We ran r²SCAN on BaCuGeSr [R3m, no. 160] and found that its average volume per atom is 35.6 Å^3/atom.
We ran GGA-PBEsol on Ag3CaGa2 [Cmmm, no. 65] ((001) in-plane biaxial strain of +2%) and found that its average volume per atom is 19.5 Å^3/atom.
We ran MACE-MPA-0 (machine-learned potential) on MoAs2 [C2/m] (+1.5% uniaxial strain along [001]) and found that its average volume per atom is 17.3 Å^3/atom. Experimentally, unstrained MoAs2 (C2) has a volume of 16.77 Å³/atom (diffraction).
We ran GGA-PBEsol on MnSe [Cmc21] and found that its average volume per atom is 23.1 Å^3/atom. As measured, MnSe (P63mc) has a volume of 24.70 Å³/atom (diffraction).
When Al2BiLaO6 [Imm2, no. 44] is calculated with r²SCAN, the average volume per atom is 11.0 Å^3/atom.
We ran BEEF-vdW on AgGaHg2Te4 [I-42m, no. 121] ((001) in-plane biaxial strain of -1.2%) and found that its average volume per atom is 35.1 Å^3/atom.
When As2GeSb2SiZn2 [C2, no. 5] is calculated with GGA-PBEsol, the average volume per atom is 24.6 Å^3/atom.
When ScZn2 [P-62m, no. 189] is calculated with HSE06, the average volume per atom is 17.5 Å^3/atom.